Simulation summary

## NbTa6 (No. 12), (100) slab, 10.3 Å film
hybrid DFT (HSE06) results
calculated energy band gap: 0.0 eV

## Ru2B3 (No. 194)
DFT (r2SCAN) results
lattice parameter along the a axis: 2.909 Å
c: 12.76 Å
expt.: a = 2.905, c = 12.816 Å (neutron powder diffraction)

## Ag4Zn5 (I4/mmm), Au substituting for Zn (next to 4 Ag and 8 Zn), 1 in 15
AM05 results
remark: doubtful: it includes the strain energy of another functional's geometry
substitution energy: -0.2 eV

## Y5PtTe4 (Fmmm)
optB88-vdW results
average DOS within approximately ±0.4 eV of the Fermi level: 0.605 states/eV per atom

## Al2Ga3B3P8 (No. 16), neutral P vacancy (next to 1 B), 32-atom cell
DFT (r2SCAN) results
net spin magnetic moment per cell: 0.994 μB
largest on-site spin moment: 0.159 μB

## Sc4Ru3Pd (P4/mmm), Cu substituting for Pd, 1 in 4
DFT (r2SCAN) results
average DOS within approximately ±0.4 eV of the Fermi level: 0.500 states/eV per atom

## GaSi3Sn4Bi4 (Cm)
DFT (LDA) results
remark: doubtful
mixing enthalpy with respect to I4mm GaSnBi and I4mm SiSnBi: 1.496 meV/atom

## AuRbC2 (No. 123), (110) slab, 6.3 Å film
DFT (LDA) results
remark: doubtful: it includes the strain energy of another functional's geometry
surface energy: 0.3 J m-2

## CrTl2NaCl6 (No. 164), (10-10) slab, 17.9 Å film
HSE12s results
largest on-site spin moment: 2.911 μB

## ordered Rb0.5K2.5As (No. 156)
PET-OMAD-S (machine-learned potential) results
volume: 37 Å³/atom

## ordered In0.5Ga0.5F3 (No. 148)
HISS results
CBM effective mass: 0.52 m₀

## Ta2SbO7F (No. 65)
SevenNet-0+D3(BJ) (machine-learned potential) results
volume: 12 Å³/atom

## Cu2HgSnTe4 (I-42m), Se substituting for Hg, 1 in 4
DFT (r2SCAN) results
lattice parameter along the a axis: 6.305 Å
c: 12.27 Å
mean dopant-site bond length (CN = 4): 2.996 Å

## MnPt3O8 (R-3m), sheet, 1 layer
optB88-vdW results
remark: not the ground state
magnetic moment per atom: 0.2 μ_B/atom

## TiMo2Ge6 (C222)
DFT (PBEsol) results
average DOS within approximately ±0.4 eV of the Fermi level: 0.413 states/eV per atom

## TiHfSi (No. 157), neutral Si vacancy (next to 6 Hf and 3 Ti), 27-atom cell, from the pure elements
DFT (PBEsol) results
formation energy: 4.2 eV

## ordered Rb0.5K0.5PbAs (No. 156), neutral K vacancy, 24-atom cell
DFT (r2SCAN) results
avg. 1NN radial relaxation around the defect (+ outward, − inward): -0.003 Å
maximum atomic displacement in the host lattice: 0.052 Å

## Sr3SSe2 (P-3m1), (11-20) surface, 8.7 Å film
hybrid DFT (HSE06) results
mean nearest-neighbor separation: 2.946 Å
extent of the slab's atomic coordinates along the surface normal: 6.687 Å
shortest interatomic distance d_min: 2.884 Å

## In7As4Sb3 (No. 146)
hybrid DFT (HSE06) results
calculated widest DOS gap near the Fermi level EF: 0.272 eV
calculated energy of the lowest unoccupied state relative to the highest occupied state: 0.272 eV

## Al11NbTi4 (No. 99), neutral Al vacancy (site 4 of 7), 64-atom cell
DFT (r2SCAN) results
average DOS within approximately ±0.4 eV of the Fermi level: 0.436 states/eV per atom

## GaCoFe (No. 107), (100) slab, 5.7 Å film
DFT (PBEsol) results
average DOS within approximately ±0.2 eV of the Fermi level: 0.796 states/eV per atom
largest on-site spin moment: 2.477 μB

## Mo2Se3Te (C2/m), sheet, 1 layer
HSE06+D3 results
calculated energy band gap: 1.9 eV
expt.: Mo2Se3Te (alloy, P63/mmc): optical gap 1.42 eV (1 layer, photoluminescence peak)

## CoTiSrBa3O8 (No. 38)
DFT (PBEsol) results
volume: 14 Å³/atom

## TaGa2Al, (100) film, about 11 Å thick ({110} on the underlying tetragonal axes), with In for the outermost Al
hybrid DFT (HSE06) results
average DOS within approximately ±0.2 eV of the Fermi level: 0.309 states/eV per atom

## Al3PAs2 (No. 36), (010) slab, 10.3 Å film
TASK results
calculated energy band gap: 2.6 eV

## SrMg2Pd (Cmcm), Ba substituting for Sr, 1 in 8
DFT (r2SCAN) results
mean dopant-site bond length (CN = 13): 3.586 Å
lattice volume change on a per-atom basis: 1.006 %

## Nb2CN (No. 156), neutral H interstitial, 32-atom cell
hybrid DFT (HSE06) results
average DOS within approximately ±0.4 eV of the Fermi level: 0.292 states/eV per atom

## monazite-type SrSeO4
hybrid DFT (HSE06) results
calculated minimum vertical band gap: 6.067 eV

## Sn2RhNiLa (No. 129), (100) slab, 8.8 Å film
DFT (PBEsol) results
surface energy: 1.2 J m-2

## GaAu2Y3 (No. 123), (110) slab, 10.0 Å film
DFT (r2SCAN) results
average DOS within approximately ±0.2 eV of the Fermi level: 0.615 states/eV per atom

## VS2 (No. 64), freestanding sheet, 2 layers
rev-vdW-DF2 results
work function Φ: 6.2 eV

## ZrTeHI (R3m), sheet, 2 layers
HISS results
remark: doubtful
conduction band minimum below the vacuum level: 2.5 eV